When coloradoite (HgTe) (2 GPa) is calculated with PET-OMat-S (machine-learned potential), the directionally averaged lattice thermal conductivity κL at 300 K is 1.196 W/(m K) and the directionally averaged lattice thermal conductivity at 300 K without isotope scattering is 1.200 W/(m K). In the lab, HgTe (F-43m) at ambient pressure shows a thermal conductivity of 0.02 W/(cm K).

We ran HSE06 on SnGeSi2O8 in C2/m, No. 12 and found that its calculated bandgap energy is 4.7 eV.

When Ir2ZnGe in Fm-3m, No. 225 is calculated with MACE-MPA-0 (machine-learned potential) (remark: without LO-TO splitting), the maximum zone-center phonon frequency (no LO-TO splitting) is 202 cm-1.

When CaZn2Ga2 in Fmmm, No. 69 is calculated with PET-OMAD-S (machine-learned potential), the highest Gamma-point phonon wavenumber of the calculated cell is 239.8 cm-1.

We ran PBEsol on Cs4TlCl5 in I4 (-2.4% uniaxial strain along [100]) (remark: without LO-TO splitting) and found that its maximum zone-center phonon frequency (no LO-TO splitting) is 133 cm-1.

We ran HISS on WCo2Ni in I4/mmm and found that its N(E) within ~0.2 eV of EF is 0.457 states/eV per atom and its average band velocity magnitude at EF is 5.280 10⁵ m/s.

We ran MACE-MPA-0 (machine-learned potential) on pyrite-type MgO2 (+1.5% [001] uniaxial strain) and found that its atomic volume is 10 Å^3/atom.

We ran PBEsol on MgZn5Se6 in Cm and found that its electron effective mass is 0.11 mₑ.

We ran WC on Ca2Cl3F in Pmn2_1, No. 31 and found that its formation energy is -3.1 eV atom⁻¹.

We ran HSE06 on CaPd2Sn in R-3m, No. 166 (+3% [1-100] uniaxial strain) and found that its atomic volume is 22 Å^3/atom.

We ran AM05 on CaPdAgSi2 in I-4m2, No. 119 and found that its N(E) within ~0.2 eV of EF is 0.436 states/eV per atom.

We ran PET-OMAD-S+D3(BJ) (machine-learned potential) on HfZr2S6 in P-31m, No. 162 and found that its mixing enthalpy with respect to P-3m1 HfS2 and P-3m1 ZrS2 is 0.425 meV per atom.

When InSi2 in R-3m, No. 166 (at the lattice parameters of InGa2) is calculated with HSE12s, the N(E) within ~0.2 eV of EF is 0.383 states/eV per atom and the average band velocity magnitude at EF is 8.698 10⁵ m/s.

We ran PET-OMat-S (machine-learned potential) on HgZn3Se4 in R3m and found that its directionally averaged lattice thermal conductivity κL at 300 K is 2.064 W/(m K), its in-plane (⊥ c) lattice thermal conductivity at 300 K is 2.655 W/(m K), its c-axis component of the lattice thermal conductivity tensor at 300 K is 0.883 W/(m K) and its directionally averaged lattice thermal conductivity at 300 K without isotope scattering is 2.119 W/(m K).

When Mg6GeO8 in Fm-3m, No. 225 (6 GPa) is calculated with r2SCAN, the lowest q = 0 optical phonon frequency ν_opt (minus sign if imaginary) is 225.9 cm-1, the directionally averaged lattice thermal conductivity κL at 300 K is 21.23 W/(m K) and the directionally averaged lattice thermal conductivity at 300 K without isotope scattering is 22.07 W/(m K).

We ran PBEsol on CuHg2GaTe3S in P1, No. 1 and found that its formation energy is -0.2 eV atom⁻¹.

We ran MS-PBEl on Ca2GaSn in Amm2, No. 38 and found that its N(E) within ~0.2 eV of EF is 0.306 states/eV per atom and its average band velocity magnitude at EF is 4.702 10⁵ m/s.

We ran PBEsol on Ba2ScAgO4 in P4/mmm, No. 123 and found that its directionally averaged hole effective mass (harmonic mean) is 0.868 mₑ, its GH is 35.22 GPa, its aggregate Young's modulus Y (VRH) is 93.74 GPa, its elastic constant C11 is 173.9 GPa and its elastic constant C12 is 50.79 GPa.

We ran MS2 on TaGe2 in Fddd, No. 70 and found that its atomic volume is 16 Å^3/atom. In experiments on TaGe2 (P6222), the volume is 15.79 Å³/atom (diffraction).

When Sc4Sb3Se in Cmmm, No. 65 is calculated with PBEsol, the N(E) within ~0.2 eV of EF is 0.318 states/eV per atom, the GH is 43.10 GPa, the aggregate Young's modulus Y (VRH) is 108.5 GPa, the Poisson's ratio νH in the Hill approximation is 0.259, the longitudinal sound velocity vl (polycrystalline) is 4.881 km/s and the transverse sound velocity vt of the polycrystalline aggregate is 2.782 km/s.

We ran PET-MAD-S 1.6 (machine-learned potential) on BeSO4 in I-4, No. 82 and found that its atomic volume is 12 Å^3/atom. As measured, it has a volume of 11.59 Å³/atom (diffraction).

We ran r²SCAN+D3(BJ) on Ta4C2Se2TeS in Cm, No. 8 and found that its formation energy is -0.9 eV atom⁻¹.

We ran SevenNet-0 (machine-learned potential) on HfNbWC2 in R3m, No. 160 and found that its elastic constant C44 is 95.24 GPa, its Poisson's ratio νH in the Hill approximation is 0.368, its longitudinal sound velocity vl (polycrystalline) is 5.783 km/s, its transverse sound velocity vt of the polycrystalline aggregate is 2.640 km/s and its Debye temperature from elastic wave velocities is 373.2 K.

When SrCa2Tl2As4 in C2/m, No. 12 is calculated with PET-OMat-S (machine-learned potential), the GH is 18.23 GPa, the aggregate Young's modulus Y (VRH) is 46.01 GPa, the Poisson's ratio νH in the Hill approximation is 0.262, the longitudinal sound velocity vl (polycrystalline) is 3.279 km/s, the transverse sound velocity vt of the polycrystalline aggregate is 1.863 km/s and the Debye temperature from elastic wave velocities is 196.8 K.

When MgNaN in Ama2 is calculated with revTPSS, the formation energy is 0.0 eV atom⁻¹.

We ran r2SCAN on GaAuBi2 in R3m (at 3 GPa) and found that its a-axis lattice constant is 4.283 Å, its lattice constant c is 22.83 Å, its crystal density is 9.401 g/cc, its average nearest-neighbor distance ⟨dNN⟩ is 2.692 Å, its shortest Au nearest-neighbour distance is 2.733 Å and its longest Au bond length in the first coordination shell is 2.741 Å.

When NbCr2C2 in R-3m, No. 166 is calculated with PBEsol, the N(E) within ~0.2 eV of EF is 0.907 states/eV per atom, the GH is 104.1 GPa, the aggregate Young's modulus Y (VRH) is 275.9 GPa, the elastic constant C11 is 476.0 GPa, the elastic constant C12 is 130.0 GPa and the elastic constant C13 is 179.9 GPa.

When Ba4ZnCuO6 in C2/m, No. 12 is calculated with PBEsol, the atomic volume is 17 Å^3/atom.

When Mg3ZrPt4 in Im-3m, No. 229 is calculated with PBEsol, the atomic volume is 16 Å^3/atom.

When Ga2AlP2As in I-4m2, No. 119 (1 GPa) is calculated with r2SCAN, the atomic volume is 21 Å^3/atom.

When TaVAl2 in P4/mmm is calculated with HSE06, the lowest q = 0 optical phonon frequency ν_opt (minus sign if imaginary) is 129.2 cm-1.

When La3Tl3SeS2Te3 in Cm, No. 8 is calculated with PBEsol, the atomic volume is 32 Å^3/atom.